DFT results

Q: What does r²SCAN give for VFePtPd(100) surface (I-4m2) (3.8 Å slab)?
A: The mean distance to the nearest neighbour is 2.538 Å, the distance between the film's outermost nuclei is 2.242 Å and the shortest distance between two atoms is 2.470 Å.

Q: What does PBEsol+D3(BJ) give for SrSnS2(010) surface (P2_1/m) (6.2 Å slab)?
A: The electron affinity is 3.55 eV.

Q: What does TM give for Rh4Pt5Zn(110) surface (P4/mmm) (5.8 Å slab)?
A: The density of states within about 0.2 eV of the Fermi level is 1.560 states/eV per atom.

Q: What does PBEsol give for Co substituting for Cu in Ba2IrCuO6 (Fm-3m) (1 in 4) (remark: doubtful)?
A: The substitution energy is -1.08 eV.

Task: estimate the SevenNet-0 (machine-learned potential) result for the point defect v_Sb⁰ in Ga4PAs2Sb (P-4m2) (supercell size: 32 atoms, reference: pure elements).
Answer: formation energy 1.84 eV

Task: estimate the r²SCAN result for the (100) surface of BaRu2O6 (Pbam) (9.0 Å film).
Answer: work function 4.85 eV

Q: What does HSE06 give for the (110) surface of In2SbBi (I-42d) (7.0 Å film)?
A: The computed smallest direct gap is 0.736 eV.

Task: estimate the HSE06+D3(BJ) result for Pt5S2Se6Te2 (P1).
Answer: density of states within about 0.4 eV of the Fermi level 0.193 states/eV per atom

Q: What does HSE06 give for La2CoRh3Pt6 (C2/m) (remark: not the ground state; doubtful)?
A: The volume is 18.0 Å³ per atom.

Task: estimate the PBEsol result for the (100) surface of Cu8Ge (I4/mmm) (7.6 Å film).
Answer: work function 4.60 eV

Q: What does r²SCAN give for MgPdAg6 (Fmmm) (remark: doubtful: the k-mesh, or the interpolation on it, may be too coarse)?
A: The lattice constant a is 5.731 Å, the lattice constant b is 5.733 Å, the lattice constant c is 16.51 Å and the mean distance to the nearest neighbour is 2.865 Å.

Task: estimate the HSE06 result for Rb6Li2Ag4BiSb3 (Cm).
Answer: formation energy -0.37 eV per atom

Q: What does r²SCAN give for the (11-20) surface of LaPt4CuGa2 (R-3m) (8.5 Å film)?
A: The computed band gap is 0.00 eV.

Experimentally, undoped MgSiAs2 (I-42d) has a band gap of 1.83 eV.
Q: What does ωB97X give for the point defect Cd_Mg in chalcopyrite magnesium silicon arsenide (1/10 substitution)?
A: The computed widest gap near the Fermi level is 5.995 eV and the computed gap between filled and empty levels is 5.995 eV.

Q: What does PBEsol give for Nb3V2W3 (Cmmm)?
A: The volume is 15.7 Å³ per atom.

Task: estimate the PBEsol result for BaSrGe3(001) surface (Cmcm) (10.5 Å slab).
Answer: surface energy 0.58 J/m²

Task: estimate the r²SCAN result for BaSnGe (P2/c).
Answer: formation energy -0.62 eV per atom

Q: What does PBEsol give for CoNi3Cu4(11-20) surface (R3m) (3.7 Å slab)?
A: The work function is 4.60 eV.

Q: What does r²SCAN give for a (010)-cut slab of MgCoGa2 (ca. 7 Å thick, in the ordered crystal's own setting)?
A: The density of states within about 0.2 eV of the Fermi level is 0.593 states/eV per atom.

Task: estimate the HISS result for the point defect In_Ga (site 4 of 4) in Ga4Al2P3Sb3 (P3m1) (1/12 substitution).
Answer: computed widest gap near the Fermi level 0.593 eV and computed gap between filled and empty levels 0.593 eV

Task: estimate the r²SCAN result for TaRhAl2 (P4/mmm).
Answer: density of states within about 0.2 eV of the Fermi level 0.294 states/eV per atom

Task: estimate the r²SCAN result for the point defect v_O⁰ in MgLa3O (Pm-3m) (periodic cell with 40 atoms).
Answer: mean outward shift of the defect site's first shell of neighbours 0.071 Å and largest shift of a host atom 0.071 Å

Task: estimate the HISS result for Ti5AlPb2(101) surface (I4/mcm) (4.6 Å slab).
Answer: computed band gap 0.00 eV

Task: estimate the r²SCAN result for a neutral Sc-on-Ni antisite in ScNi2P2 (I4/mmm) (25-atom cell).
Answer: mean outward shift of the defect site's first shell of neighbours 0.167 Å and largest shift of a host atom 0.174 Å

Task: estimate the HSE06 result for the point defect v_Au⁰ (site 1 of 3) in Ba2Au4In3Sb (P-4m2) (periodic cell with 30 atoms).
Answer: density of states within about 0.4 eV of the Fermi level 0.419 states/eV per atom

Task: estimate the r2SCAN+D3(BJ) result for the point defect v_Si⁰ in zinc metasilicate (ZnSiO3) (Pnma) (periodic cell with 40 atoms) (remark: doubtful: the moment doesn't fit the electron count, so bands are partly filled on this k-mesh).
Answer: net spin moment of the cell 3.725 μB and largest spin moment on one atom 0.238 μB

Experiment gives KBr (Fm-3m) an electron affinity of 0.8 eV.
Task: estimate the WC result for the (001) surface of rock-salt KBr (Fm-3m) (19.7 Å film).
Answer: electron affinity 1.59 eV

Task: estimate the PBEsol result for CaSc2Pd2(100) surface (P4/mbm) (11.7 Å slab).
Answer: computed band gap 0.00 eV

Task: estimate the r²SCAN result for ScCu2Si (Cmcm).
Answer: formation energy -0.48 eV per atom

Task: estimate the r²SCAN result for the point defect Mg_Sn⁰ in MgYSn2 (P4/mmm) (periodic cell with 32 atoms).
Answer: density of states within about 0.4 eV of the Fermi level 0.447 states/eV per atom

Q: What does HSE06 give for a neutral Se interstitial in Zn8S3Se4Te (Pm) (32-atom cell, from the pure elements) (remark: doubtful: it includes the strain energy of another functional's geometry)?
A: The formation energy is 2.65 eV.

Q: What does r2SCAN+SOC give for the point defect Al_Zn in BaPtZn (P6_3/mmc) (6.25% Al-doped)?
A: The density of states within about 0.4 eV of the Fermi level is 0.421 states/eV per atom.